Simulation summary

Compound; Symmetry; Case; experiment; Functional; Remark; Result
SrGeN2; P21/c, #14; -; -; PET-MAD-S 1.6 (machine-learned potential); -; bulk modulus B 100 GPa
Al2Ga2Rh3; R-3m, #166; Pb replacing Al (Pb_Al), on 1 of 8 sublattice sites; -; HSE06; -; DOS within ~0.4 eV of E_F 0.333 states/eV per atom
GaCuSiO4; I212121, #24; Al replacing Si (Al_Si), on 1 of 4 sublattice sites; -; r2SCAN; -; "lattice parameter along the a axis 7.052 Å; b lattice parameter 6.515 Å; c 6.904 Å; ⟨d⟩ from the doped site to its 4 NNs 1.767 Å; relative change in volume per atom 0.800 %"
Ti4AgAl5; P4/mmm; -; -; r2SCAN+D3(BJ); -; average volume per atom 15.8 Å³/atom
MnRb2Br4; I4/mmm, #139; Ba replacing Rb (Ba_Rb), on 1 of 8 sublattice sites; -; vdW-DF-C09; doubtful: it includes the strain energy of another functional's geometry; substitution energy -0.52 eV
LaPt6Ge3Si; P-6m2; neutral Pt vacancy (4-fold site), 33-atom cell, from the pure elements; -; r2SCAN+SOC; doubtful: it includes the strain energy of another functional's geometry; ΔE_f 0.91 eV
galaxite (Al2MnO4); -; -; -; PBEsol+U+SOC; not the ground state; magnetic moment 0.71 μB/atom
Ag2BeSiTeSe3; P1, #1; -; -; HSE06; -; calculated bandgap 2.30 eV
In2BaO4; P21/m, #11; Tl replacing In (Tl_In) (site 1 of 2), on 1 of 8 sublattice sites; -; r2SCAN; -; "lattice parameter along the a axis 6.409 Å; b lattice parameter 4.374 Å; c 8.105 Å; ⟨d⟩ from the doped site to its 6 NNs 2.298 Å; relative change in volume per atom 1.107 %"
In3Mg8; C2/m, #12; (1 0 0) face, 14.4 Å thin film; -; TM; -; vacuum work function 3.66 eV
Ta2Hf3S3Se7; P3m1, #156; neutral vacant S site (Va_S) (site 1 of 3), vs. pure elements, 45 atoms/cell; -; MACE-MPA-0 (machine-learned potential); doubtful: it includes the strain energy of another functional's geometry; ΔE_f 2.68 eV
CSi3; Cmme, #67; -; -; PBEsol; -; average volume per atom 16.2 Å³/atom
AlInPSb; R3m, #160; -; -; PBEsol; -; average volume per atom 26.9 Å³/atom
CdFe2Mn2Ta; C2, #5; -; -; PBEsol+DMFT; -; "maximum PM-phase persistent d-shell moment 1.192 μ_B; largest instantaneous d-shell magnetic moment 2.306 μ_B; quasiparticle mass enhancement 2.296"
Co7Nb; Fm-3m, #225; Ta replacing Nb (Ta_Nb), on 1 of 4 sublattice sites; -; LDA; -; "DOS within ~0.4 eV of E_F 1.403 states/eV per atom; spin polarisation in the vicinity of the Fermi level -30.30 %; net spin magnetisation per cell 31.24 μ_B; highest spin moment of any atom 1.555 μ_B"
Pb3S2Se; P4/mmm, #123; Sn replacing Pb (Sn_Pb) (next to 5 S and 1 Se), on 1 of 12 sublattice sites; -; r2SCAN; doubtful: the cells may differ in a second way, such as a distortion that only some of them made, so their differences needn't come from the stated change; "lattice parameter along the a axis 4.295 Å; c 18.12 Å; relative change in volume per atom 0.693 %"
Mg3Ca; P63/mmc, #194; -; -; PBEsol; -; average volume per atom 26.3 Å³/atom
Zn9Ru2La3; C2/m, #12; Ca replacing La (Ca_La) (17-fold site), on 1 of 6 sublattice sites; -; BEEF-vdW; doubtful: it includes the strain energy of another functional's geometry; substitution energy 0.66 eV
SnZn4La2Ge3; P-4m2, #115; neutral B at an interstitial site (B_i), vs. pure elements, 30 atoms/cell; -; r2SCAN+D3(BJ)-ATM+SOC; doubtful: it includes the strain energy of another functional's geometry; ΔE_f 1.50 eV
InCu2ScO4; C2/m, #12; -; -; r2SCAN; -; "calculated max. energy gap near E_F 1.472 eV; calculated E_gap (HOMO-LUMO) 1.472 eV"
Ca2NCl; P63/mmc; (11-20) surface, 9.0 Å film; -; HISS; -; ionization energy 4.00 eV
InGa3AsSb3; Pmm2; neutral In vacancy, 32-atom cell, from the pure elements; -; HSE06; -; ΔE_f 2.73 eV
Mo3TiHf2N6; P1, #1; neutral vacant Mo site (Va_Mo) (site 3 of 3), 36 atoms per supercell; -; optPBE-vdW; -; DOS within ~0.4 eV of E_F 0.335 states/eV per atom
RuGeSi; P4/nmm, #129; (0 0 1) face, 10.7 Å thin film; -; vdW-DF2; doubtful; vacuum work function 4.64 eV
RhNiF6; R-3, #148; -; -; r2SCAN+rVV10; -; "calculated max. energy gap near E_F 1.807 eV; calculated E_gap (HOMO-LUMO) 0.220 eV"
Sn3Si13; Pm; Bi substituting for Sn (site 2 of 3), 1 in 6; -; PBEsol; -; substitution energy 0.84 eV
SnTaSe2; P-6m2, #187; (11-20) face, 5.1 Å thin film; -; PBEsol; doubtful; DOS within ~0.2 eV of E_F 0.657 states/eV per atom
Mg2CdZnO4; P3m1; (11-20) surface, 8.3 Å film; -; HSEsol; -; electron affinity (EA) 3.56 eV
Al3Cu4; R3, #146; -; -; r2SCAN; -; average volume per atom 12.8 Å³/atom
W2Ta2S7Te; P1, #1; neutral vacant S site (Va_S) (site 2 of 7), 24 atoms per supercell; -; r2SCAN+D3(BJ); -; "average nearest-neighbor outward relaxation at the defect site -0.103 Å; largest atomic shift in the host crystal 0.137 Å"
rock-salt TmAs; Fm-3m; -; volume = 23.28 Å³/atom (diffraction); MACE-MPA-0 (machine-learned potential); -; average volume per atom 23.8 Å³/atom
Li16AuCu3; I4/m, #87; -; -; r2SCAN; -; average volume per atom 16.0 Å³/atom